Task: estimate the PET-OMat-S (machine-learned potential) result for Hg7Se2Te5 (R3m).
Answer: bulk modulus K 34 GPa

Task: estimate the DFT (PBE) result for RuCoNi (P3m1) (+3% biaxial strain in the (0001) plane).
Answer: DOS near E_F (about ±0.2 eV) 1.474 states/eV per atom, mean Fermi speed 2.886 10⁵ m/s, spin polarization ratio near the Fermi energy -18.49 % and highest spin moment of any atom 1.458 Bohr magnetons

Q: What does hybrid DFT (HSE06) give for Ba2O6TiZr (Pmm2)?
A: The theoretical minimum direct band gap is 4.262 eV.

Q: What does PBE0@PBE give for Cd2Se3Zn (I-4m2) (biaxially strained by -1% in the (001) plane)?
A: The theoretical minimum direct band gap is 2.152 eV.
Experiment gives unstrained Cd2Se3Zn (alloy, P63mc) a band gap of 1.99 eV (295 K, photoluminescence).

Task: estimate the B3LYP result for HINa2O (Pnma).
Answer: theoretical minimum direct band gap 4.910 eV

Task: estimate the DFT (PBE) result for a 2D slab of BiCdSbTe4 (fixed MnBiSbTe4 cell).
Answer: E_vac − E_CBM 4.2 eV

Q: What does DFT (PBEsol) give for Mg4Zn3O7 (Cm) (+1.5% uniaxial strain along [001])?
A: The largest Mg–ligand distance in the first coordination shell is 2.126 angstrom and the average strain perpendicular to the loading direction is -0.323 %.

Q: What does AM05 give for ordered Zr0.5Ti0.5Ge (Amm2) (+2% biaxial strain in (001), no Poisson relaxation)?
A: The theoretical E_gap is 0.0 eV.

Q: What does PW91 give for Ge7Si (P3m1) (remark: doubtful: it includes the strain energy of another functional's geometry)?
A: The enthalpy of formation is 0.0 eV atom⁻¹.

Q: What does DFT (PBEsol) give for Sc3AlGaN5 (Cm)?
A: The reciprocal of the direction-averaged inverse hole effective mass is 0.450 m_e.

Q: What does PBE+D3(BJ) give for ordered MoSe1.5Te0.5 (P3m1) (-3% biaxial strain in (0001), no Poisson relaxation)?
A: The theoretical minimum direct band gap is 1.048 eV.
Measurements on MoSe1.5Te0.5 (alloy, P63/mmc) find an optical gap of 1.42 eV (1 layer, photoluminescence peak).

Q: What does PET-OMAD-S (machine-learned potential) give for ordered Al0.5Sc0.5N (C2/m)?
A: The enthalpy of formation is -1.6 eV atom⁻¹.

Task: estimate the GFN1-xTB (tight binding) result for SnSi5C6 (P3m1) (+1.5% uniaxial strain along [0001]).
Answer: average volume per atom 12 A^3/atom

Task: estimate the AM05 result for Al4BGaN6 (P3m1).
Answer: reciprocal of the direction-averaged inverse hole effective mass 0.848 m_e

Q: What does DFT (PBEsol) give for a 2D slab of calcium dichloride (CaCl2) (-3% in-plane uniaxial strain perpendicular to the shortest lattice vector)?
A: The conduction-band effective mass is 0.89 m_e.

Q: What does revPBE+D3(BJ) give for BiClHg2 (R3m)?
A: The DOS near E_F (about ±0.2 eV) is 0.251 states/eV per atom and the mean Fermi speed is 4.139 10⁵ m/s.

Q: What does PET-OMat-S (machine-learned potential) give for a 2D slab of arsenic (As)?
A: The mean 2D Young's modulus is 46.17 N/m.

Task: estimate the DFT (PBE) result for KO6TaTi2 (P4mm) (15 GPa) (remark: not the ground state).
Answer: net spin moment 0.2 μ_B/atom

Task: estimate the DFT (PBEsol) result for hcp La (P63/mmc) (+1.6% biaxial strain in the (0001) plane).
Answer: DOS near E_F (about ±0.2 eV) 1.842 states/eV per atom, mean Fermi speed 3.668 10⁵ m/s and half-trace of the in-plane stress tensor (compression negative) 0.706 GPa

Task: estimate the DFT (LDA) result for titanium(IV) oxide (TiO2) (Fd-3m) (biaxially strained by +1.5% in the (001) plane) (remark: without LO-TO splitting).
Answer: maximum zone-center phonon frequency (no LO-TO splitting) 1002 1/cm
In the lab, unstrained TiO2 (rutile, P42/mnm) shows a highest zone-centre phonon of 24.78 THz (B2g mode, Raman scattering).

Task: estimate the DFT (PBE) result for hcp Ni (P63/mmc).
Answer: DOS near E_F (about ±0.2 eV) 1.956 states/eV per atom, spin polarization ratio near the Fermi energy -83.04 % and highest spin moment of any atom 0.673 Bohr magnetons
As measured, Ni (Fm-3m) has an ordered moment of 0.6 μB (for Ni, reduced to saturation at 0 K).

Q: What does DFT (PBE) give for BaHf2O6Sr (P4/mmm) (uniaxially strained by -1% along [001])?
A: The energy relative to the unstrained structure is 1.487 meV per atom and the applied uniaxial stress (σ > 0 for tension) is -3.137 GPa.

Task: estimate the DFT (PBEsol) result for Cu2GaAlO4 (P-3m1).
Answer: bulk modulus K 174 GPa

Q: What does PET-OMat-S (machine-learned potential) give for La2N4NbTa (P-6m2)?
A: The lowest zone-center optical phonon frequency (negative if imaginary) is 80.62 1/cm.

Q: What does DFT (PBEsol) give for copper(II) aluminate spinel?
A: The average volume per atom is 9 A^3/atom.
Experimentally, CuAl2O4 (Fd-3m) has a volume of 9.33 Å³/atom (diffraction).

Q: What does DFT (PBEsol) give for B2Fe2MnPt (Cmm2)?
A: The crystal density is 10.94 g/cm3, the mean nearest-neighbour (NN) spacing is 2.169 angstrom, the a is 4.359 angstrom, the cell length b is 7.472 angstrom, the c-axis length is 7.146 angstrom and the Pt-site bond length averaged over the 15 nearest neighbours is 2.604 angstrom.

Task: estimate the DFT (LDA) result for niobium monoarsenide (NbAs) (Fm-3m).
Answer: DOS near E_F (about ±0.2 eV) 0.882 states/eV per atom and mean Fermi speed 5.369 10⁵ m/s

Q: What does DFT (PBEsol) give for NiPt (R-3m)?
A: The average volume per atom is 13 A^3/atom.

Q: What does DFT (PBEsol) give for AgCu3O2 (R-3m) (at 16 GPa) (remark: doubtful)?
A: The static relative permittivity is 14.

Task: estimate the DFT (PBE) result for R8 elemental silicon (R-3).
Answer: average volume per atom 18 A^3/atom
In experiments on Si (Fd-3m), the volume is 20.02 Å³/atom (298 K, diffraction).

Task: estimate the PBEsol+U result for HfO8TiZr2 (P-4m2).
Answer: theoretical E_gap 2.8 eV

Q: What does DFT (LDA) give for GaInNSb (Cm) (remark: doubtful: it includes the strain energy of another functional's geometry)?
A: The enthalpy of formation is -0.1 eV atom⁻¹.